Calculated properties

[RPBE] zinc-blende GaP (F-43m), (110) surface, 3.8 Å film: ionization energy = 5.41 eV [measured: ionisation energy = 6.01 eV ((110) face)]
[HSE06@PBE] AuKNa₂O₂ (Pnnm), (001) face, thickness t = 4.0 Å: ionization energy = 3.36 eV
[GGA-PBEsol] Cd2SeTe (P3m1), (11-20) surface, 13.3 Å film: ionization energy = 5.41 eV
[r2SCAN meta-GGA] alpha-F₂Pb, (010) face, thickness t = 5.8 Å: ionization energy = 6.38 eV
[r²SCAN+D3(BJ)] zincblende BP (F4̄3m), (110) face, thickness t = 11.2 Å: ionization energy = 5.74 eV
[HSE03] Tl2O (R-3m), sheet, 1 layer: ionization energy = 5.09 eV
[HSE06@PBE] beta-F₂Sn (P2₁2₁2₁), (001) face, thickness t = 8.2 Å (remark: doubtful: the cells may differ in a second way, such as a distortion that only some of them made, so their differences needn't come from the stated change): ionization energy = 6.42 eV
[rev-vdW-DF2] Se₂Sn, Zr_Sn center in a sheet, 1/12 substitution: ionization energy = 6.34 eV
[GGA-PBE] ordered MgS₀.₅Se₀.₅ (R3̄m), (112̄0) face, thickness t = 7.5 Å: ionization energy = 5.14 eV
[HSE06 hybrid DFT] In3PAsSb (Imm2), (100) surface, 11.1 Å film: ionization energy = 5.04 eV
[HSE06@PBE] alpha-CsF₂H (I4/mcm), (100) face, thickness t = 15.3 Å: ionization energy = 9.27 eV
[GGA-PBE] AsTl, (110) film, roughly 9 angstroms thick: ionization energy = 4.69 eV